Simulation summary

According to r2SCAN, LaAu<sub>4</sub> (#139) has a calculated E<sub>gap</sub> of 0.00 eV.

According to PBEsol, KTlTeSe<sub>4</sub> (#8) ((001) plane strained biaxially by +2.4%) has a ΔE vs. the undeformed cell of 3.722 meV/atom and an average in-plane stress (tensile positive) of 0.819 GPa.

According to PBEsol, Sc<sub>6</sub>InAlN<sub>8</sub> (#160) (remark: doubtful) has an ε<sub>s</sub> of 45.8.

At the r2SCAN level, CaGa<sub>2</sub>B<sub>2</sub>O<sub>7</sub> (#155) shows an enthalpy of formation of -2.53 eV per atom.

In experiments on unstrained LuTaO4 (P2/c), the volume is 11.92 Å³/atom (diffraction). At the PET-MAD-S 1.6 (machine-learned potential) level, LuTaO4 (P2/c) (+1.6% uniaxial strain along [010]) shows a volume of 11.9 Å3/atom.

At the MACE-MPA-0 (machine-learned potential) level, Ti<sub>2</sub>CoAl<sub>3</sub> (#123) (keeping the Mn<sub>2</sub>CoAl<sub>3</sub> lattice) shows a lowest Γ-point phonon frequency excluding acoustic modes (imaginary reported as negative) of 180.4 cm-1.

According to HSE06, CaLa2SiO6 (R-3) has a calculated E<sub>gap</sub> of 6.03 eV.

According to r2SCAN, gallium vanadate (#63) has a lowest Γ-point phonon frequency excluding acoustic modes (imaginary reported as negative) of 157.7 cm-1, an orientationally averaged electronic relative permittivity ε<sub>r</sub>,∞ of 4.141 and a long-wavelength refractive index n<sub>∞</sub> averaged over polarisation directions of 2.035.

At the PBEsol level, Sr<sub>2</sub>CaI<sub>6</sub> (#189) shows a G<sub>H</sub> of 11.23 GPa, a modulus of elasticity (Hill average) of 29.90 GPa, a c<sub>11</sub> of 43.41 GPa, a c<sub>12</sub> of 28.08 GPa, a c<sub>13</sub> of 22.45 GPa and a c<sub>33</sub> of 36.56 GPa.

In the lab, unstrained HfO2 (monoclinic, P21/c) shows a smallest direct gap of 5.61 eV (powder, 300 K, diffuse reflectance). According to HSE06, baddeleyite-type hafnia (-3.6% [100] uniaxial strain) has a calculated lowest direct band-gap energy E<sub>dir</sub> of 5.922 eV.

According to r2SCAN, Lu<sub>2</sub>Mn<sub>3</sub>NiSn<sub>4</sub> (#21) (keeping the Lu<sub>2</sub>Mn<sub>3</sub>NiGe<sub>4</sub> lattice) (remark: doubtful: a control may not isolate what it is meant to, or may not be quite as described) has a lowest Γ-point phonon frequency excluding acoustic modes (imaginary reported as negative) of -33.13 cm-1.

According to r2SCAN, Al<sub>2</sub>BP<sub>3</sub> (#119) has a lowest Γ-point phonon frequency excluding acoustic modes (imaginary reported as negative) of 135.7 cm-1, a direction-averaged lattice contribution to the thermal conductivity at 300 K of 50.32 W/m·K, a phonon thermal conductivity κ<sub>ph</sub> in the plane normal to c at 300 K of 54.40 W/m·K and a directionally averaged lattice thermal conductivity at 300 K without isotope scattering of 50.76 W/m·K.

Experiment gives LiAlSe2 (Pna21) a band gap of 3.6 eV (powder, optical band gap). At the HSE06 level, lithium aluminum selenide (#122) shows a calculated E<sub>gap</sub> of 3.97 eV.

At the r2SCAN level, HgZn4SeTe4 (Cm) (+1.5% biaxial strain in the (001) plane, other dimensions held) shows a ΔE vs. the undeformed cell of 4.271 meV/atom and an average in-plane stress (tensile positive) of 1.547 GPa.

According to r2SCAN, CaSnS<sub>2</sub> (#123) ((001) plane strained biaxially by +3%) has a calculated E<sub>gap</sub> of 0.00 eV.

At the r2SCAN level, NaLiTeO<sub>4</sub> (#82) (+1.6% [110] uniaxial strain) shows a volume of 16.1 Å3/atom.